DFT results

Mo2N (dimolybdenum nitride) [I4_1/amd, #141] by RPBE => formation energy -0.15 eV/atom [experiment: formation enthalpy = -81.89 kJ/mol, or -0.2829 eV/atom (powder, 298 K, combustion calorimetry)]
D0a Ni3Nb by rev-vdW-DF2 => formation energy -0.33 eV/atom [experiment: formation enthalpy = -130 kJ/mol (give or take 0.049, by calorimetry)]